tetragonal KN3: calculated and measured properties

Volume: experiment: 16.62 Å³/atom (diffraction) | calculated: HSE06+D3 15.95 Å³/atom; LDA 14.68 Å³/atom; r2SCAN+rVV10 15.78 Å³/atom; r2SCAN+D4 16.05 Å³/atom; GGA-PBE 17.47 Å³/atom; PET-OMAD-S (machine-learned potential) 16.17 Å³/atom; MACE-MPA-0 (machine-learned potential) 17.79 Å³/atom; r²SCAN 16.32 Å³/atom; WC 16.31 Å³/atom; vdW-DF-cx 16.52 Å³/atom; HSE 17.02 Å³/atom; GGA-PBEsol 16.19 Å³/atom; optPBE-vdW 16.72 Å³/atom; PBE0 16.98 Å³/atom
Density: experiment: 2.04 g/cm³ (293 K) | calculated: r2SCAN+rVV10 2.13 g/cm³; HSE 1.98 g/cm³; r²SCAN 2.06 g/cm³; GGA-PBEsol 2.08 g/cm³
Formation energy: experiment: -1.4 kJ/mol, or -0.00363 eV/atom (formation enthalpy, 298 K); -0.33 kcal/mol, or -0.00358 eV/atom (formation enthalpy); 1.381 kJ/mol, or 0.003577 eV/atom (formation enthalpy, thermochemical measurement) | calculated: r2SCAN+D4 -0.225 eV/atom; PBE+D3 -0.215 eV/atom; GGA-PBE -0.122 eV/atom; PET-OMat-S (machine-learned potential) -0.24 eV/atom; vdW-DF-cx -0.405 eV/atom; LDA -0.647 eV/atom; r²SCAN -0.191 eV/atom; HSE -0.056 eV/atom; BLYP -0.054 eV/atom; B3LYP -0.035 eV/atom; PET-MAD-S 1.6 (machine-learned potential) -0.246 eV/atom; RPBE -0.02 eV/atom; GGA-PBEsol -0.212 eV/atom; PBE0 -0.057 eV/atom
C13: experiment: 11.7 GPa (ultrasonic) | calculated: LDA 21.79 GPa; PET-OMat-S (machine-learned potential) 7.67 GPa; HSE 9.61 GPa; GGA-PBEsol 11.55 GPa; r²SCAN 12.9 GPa
Lattice constant a: experiment: 6.073 Å (tetragonal, single crystal, 298 K, single-crystal X-ray diffraction) | calculated: revPBE+D3 6.168 Å; r2SCANh 6.092 Å; revPBE 6.382 Å; GGA-PBEsol 6.064 Å; HSE 6.156 Å; PBE+D3 6.112 Å; HSE06+D3 6.056 Å; PBE0 6.156 Å; r²SCAN 6.1 Å; LDA 5.91 Å; r2SCAN+D4 6.073 Å; r2SCAN+D3 6.066 Å; GGA-PBE 6.208 Å; r2SCAN+rVV10 6.054 Å
C44: experiment: 8.8 GPa (ultrasonic) | calculated: GGA-PBEsol 9.87 GPa; HSE 8.94 GPa; LDA 14.52 GPa; r²SCAN 10.9 GPa; PET-OMat-S (machine-learned potential) 9.11 GPa
Highest zone-center phonon (calculated without LO-TO splitting): experiment: 2030 cm⁻¹ (powder, IR spectroscopy) | calculated: r2SCAN+D3(BJ) 2113 cm⁻¹; r²SCAN 2108 cm⁻¹; SG4 2180 cm⁻¹; GGA-PBEsol 2099 cm⁻¹
Lattice constant c: experiment: 7.06 Å (tetragonal, F5_2); 7.102 Å (tetragonal, single crystal, X-ray diffraction); 7.101 Å (diffraction) | calculated: BLYP 7.363 Å; r²SCAN 7.015 Å; PBE0 7.172 Å; HSE 7.175 Å; revPBE 7.532 Å; HSEsol 7.026 Å; r2SCANh 7.012 Å; LDA 6.741 Å; GGA-PBEsol 7.044 Å; PBE+D3 7.059 Å; r2SCAN+rVV10 6.889 Å; revPBE+D3 7.152 Å; r2SCAN+D4 6.962 Å; GGA-PBE 7.254 Å
C33: experiment: 32.3 GPa (ultrasonic) | calculated: GGA-PBEsol 34.26 GPa; PET-OMat-S (machine-learned potential) 31.74 GPa; HSE 33.35 GPa; r²SCAN 34.4 GPa; LDA 44.93 GPa
Static dielectric constant: experiment: 6.9 | calculated: r²SCAN 5.225; HSE 5.97; HSE06+D3 5.21; BLYP 6.77; PBE+D3 5.56; PBE0 5.96; r2SCAN+D3(BJ) 5.016; LDA 5.18; HSEsol 5.61; GGA-PBE 6.38; B3LYP 6.16; GGA-PBEsol 5.844; revPBE 8.03; revPBE+D3 5.6